First-principles data

ordered W0.5Mo0.5STe (P3m1) | HSE06@PBE | calculated widest gap near the Fermi level 0.831 eV | calculated gap between filled and empty levels 0.831 eV
Ge2N4Sn (Imma) | r2SCANh | calculated widest gap near the Fermi level 1.867 eV | calculated gap between filled and empty levels 1.867 eV
BBrN2Sr2 (R-3m) | HSE06@PBE | calculated widest gap near the Fermi level 3.561 eV | calculated gap between filled and empty levels 3.561 eV
O3W (P4/nmm), Mo on the W site (MoW), -1% (001) epitaxial strain, dopant fraction 1/8 | HSE06@PBE | calculated widest gap near the Fermi level 2.099 eV | calculated gap between filled and empty levels 2.099 eV; vs expt.: undoped O3W (phase not stated): band gap = 2.7 eV (indirect, approximate)
O6TeY2 (R-3) | r2SCANh | calculated widest gap near the Fermi level 4.534 eV | calculated gap between filled and empty levels 4.534 eV
Ca4Hf3ZrS12 (Pm) | HSE06+D3(BJ)-ATM | calculated widest gap near the Fermi level 1.327 eV | calculated gap between filled and empty levels 1.327 eV
Li2O4W (Fd-3m) | SCAN | calculated widest gap near the Fermi level 5.093 eV | calculated gap between filled and empty levels 5.093 eV; vs expt.: Li2O4W (R-3): optical gap = 3.5 eV (indirect-transition Tauc fit, Kubelka-Munk Tauc plot)
ordered W0.25Mo0.75Se2 (P-6m2) | PBE | calculated widest gap near the Fermi level 0.777 eV | calculated gap between filled and empty levels 0.777 eV
BiF6K (P42/mcm), Sb on the Bi site (SbBi), 1/4 substitution | HSE06@PBE | calculated widest gap near the Fermi level 5.282 eV | calculated gap between filled and empty levels 5.282 eV
FH4N (P63mc) | HSE06+D3(BJ) | calculated widest gap near the Fermi level 8.023 eV | calculated gap between filled and empty levels 8.023 eV
HfS2Se2Sn (P3m1) | PBEsol | calculated widest gap near the Fermi level 0.581 eV | calculated gap between filled and empty levels 0.581 eV
ordered Mg0.5Zn0.5O (R-3m), -1.6% biaxial epitaxial strain on (0001), i.e. {111} referred to the cubic parent cell | HSE06 | calculated widest gap near the Fermi level 4.254 eV | calculated gap between filled and empty levels 4.254 eV; vs expt.: Mg0.5Zn0.5O (alloy, P63mc): band gap = 4.5 eV (film)
ordered Mg0.875Zn0.125O (P2/m), neutral O vacancy defect (VO) (site 1 of 4), calculated in a cell of 32 atoms | HSE06@PBE | calculated widest gap near the Fermi level 2.249 eV | calculated gap between filled and empty levels 2.249 eV
Ga2S2Te (I41md) | B3LYP | calculated widest gap near the Fermi level 3.416 eV | calculated gap between filled and empty levels 3.416 eV
ordered AgO4I0.5Br0.5 (I-4) | r2SCAN | calculated widest gap near the Fermi level 0.823 eV | calculated gap between filled and empty levels 0.648 eV
AlBBaF2O3 (P-62c), neutral Al vacancy defect (VAl), calculated in a cell of 48 atoms | r2SCAN | calculated widest gap near the Fermi level 5.649 eV | calculated gap between filled and empty levels 0.895 eV; vs expt.: undoped AlBBaF2O3 (P-62c): optical gap = 7.52 eV (UV absorption edge)